{"formula": "Mn4Pt3", "sg": "#146", "case": "at 15 GPa", "xc": "r2SCAN", "remark": "not the ground state", "net magnetic moment μ [Bohr magnetons per atom]": 2.30}
{"formula": "Sn5C4O", "sg": "Immm", "case": "-1.5% biaxial strain in the (001) plane", "xc": "r2SCAN", "unit cell dimension a [Å]": 3.371, "cell parameter along the b axis [Å]": 4.636, "lattice constant c [Å]": 17.40, "density ρ [g/cm³]": 8.034, "avg. NN distance r_NN [Å]": 2.318, "shortest bond length from C to its first coordination sphere [Å]": 2.316}
{"formula": "CrZnSi4O10", "sg": "#130", "xc": "r2SCAN", "net magnetic moment μ [Bohr magnetons per atom]": 0.25}
{"formula": "1T-hafnium ditelluride", "sg": "#164", "xc": "r²SCAN+D3(BJ)", "unit cell dimension a [Å]": 3.965, "lattice constant c [Å]": 6.761, "density ρ [g/cm³]": 7.822, "avg. NN distance r_NN [Å]": 2.877, "shortest bond length from Hf to its first coordination sphere [Å]": 2.877, "largest Hf–ligand distance in the first coordination shell [Å]": 2.877, "measured": "a = 3.951, c = 6.658 Å"}
{"formula": "In3Co3Cu2", "sg": "#189", "xc": "r2SCAN", "density ρ [g/cm³]": 8.465, "avg. NN distance r_NN [Å]": 2.531, "unit cell dimension a [Å]": 6.150, "lattice constant c [Å]": 3.883, "average Cu-site bond length (9 nearest neighbors) [Å]": 2.668}
{"formula": "Ge6SSeTe4", "sg": "#8", "xc": "MACE-MPA-0 (machine-learned potential)", "E_f [eV/atom]": -0.07}
{"formula": "Cd3Mg3SSe5", "sg": "#156", "xc": "PET-OMat-S (machine-learned potential)", "wavenumber of the lowest-lying optical phonon at the Brillouin zone centre (negative if imaginary) [cm-1]": 25.78}
{"formula": "WNb", "sg": "#129", "xc": "r2SCAN", "remark": "doubtful", "total-energy difference E − E(ordered Fd-3m) [meV/atom]": 21.93}
{"formula": "Pd10VTi", "sg": "#12", "xc": "PBEsol", "cell volume per atom [Å^3/atom]": 14.4}
{"formula": "Fe3MnB4", "sg": "#15", "xc": "HSE06", "net magnetic moment μ [Bohr magnetons per atom]": 1.21}
{"formula": "Zr2V4TaMoGe4", "sg": "I4mm", "case": "on the lattice of Zr2Ti4TaMoGe4", "xc": "HSE06", "computed electronic band gap [eV]": 0.00}
{"formula": "Mo3HfN4", "sg": "#12", "case": "-2% uniaxial strain along [001]", "xc": "r2SCAN", "D(E) averaged from about 0.2 eV below to about 0.2 eV above E_F [states/eV per atom]": 0.326, "strain energy E_s [meV/atom]": 5.917, "uniaxial normal stress (compression negative) [GPa]": -9.057}
{"formula": "Ni5CoFe2", "sg": "#47", "xc": "PBEsol", "unit cell dimension a [Å]": 3.468, "cell parameter along the b axis [Å]": 3.527, "lattice constant c [Å]": 6.924, "density ρ [g/cm³]": 9.099, "avg. NN distance r_NN [Å]": 2.446}
{"formula": "Fe9Co2Pt", "sg": "P4/mmm", "xc": "HSEsol", "net magnetic moment μ [Bohr magnetons per atom]": 2.50}
{"formula": "Hg3Mg2S4Se", "sg": "#119", "xc": "AM05", "cell volume per atom [Å^3/atom]": 25.5}
{"formula": "C8H5ClN4", "sg": "#2", "case": "at 1.5 GPa", "xc": "r²SCAN+D3(BJ)", "unit cell dimension a [Å]": 3.532, "cell parameter along the b axis [Å]": 9.601, "lattice constant c [Å]": 11.00, "density ρ [g/cm³]": 1.797, "avg. NN distance r_NN [Å]": 1.216, "shortest bond length from N to its first coordination sphere [Å]": 1.320, "measured": "C8H5ClN4 (P-1): a = 3.755, b = 10.098, c = 11.314 Å (187 K, X-ray diffraction, on the paper's own axes)"}
{"formula": "CuBiBaS2Se", "sg": "#63", "xc": "PET-OMat-S (machine-learned potential)", "cell volume per atom [Å^3/atom]": 26.0}
{"formula": "hexagonal diamond silicon", "sg": "#194", "xc": "mBJ", "computed electronic band gap [eV]": 1.11, "measured": "band gap = 1.2 eV (4-layer polytype, optical transmission)"}
{"formula": "Sc6TeO12", "sg": "#148", "case": "at 4 GPa", "xc": "HSE06", "computed electronic band gap [eV]": 5.66}
{"formula": "C6H5FN2", "sg": "P-1", "xc": "r²SCAN+D3(BJ)", "remark": "doubtful: the k-points may have missed a band edge, or a crossing of bands", "average electron effective mass [m₀]": 5.34}
{"formula": "Ag6Au2P", "sg": "#71", "xc": "r2SCAN", "Θ_D (elastic) [K]": 186.5}
{"formula": "SiGe7", "sg": "#115", "xc": "HSEsol", "computed electronic band gap [eV]": 0.79}
{"formula": "Zn4CdMgSe6", "sg": "#156", "case": "-1.5% uniaxial strain along [1-100]", "xc": "r²SCANh", "computed electronic band gap [eV]": 2.01}
{"formula": "Ir4MnSc", "sg": "#216", "case": "on the lattice of ScMnNi4", "xc": "PBEsol", "D(E) averaged from about 0.2 eV below to about 0.2 eV above E_F [states/eV per atom]": 0.728, "spin polarization near the Fermi level [%]": 14.21, "largest local spin magnetic moment μ_spin [Bohr magnetons]": 3.383}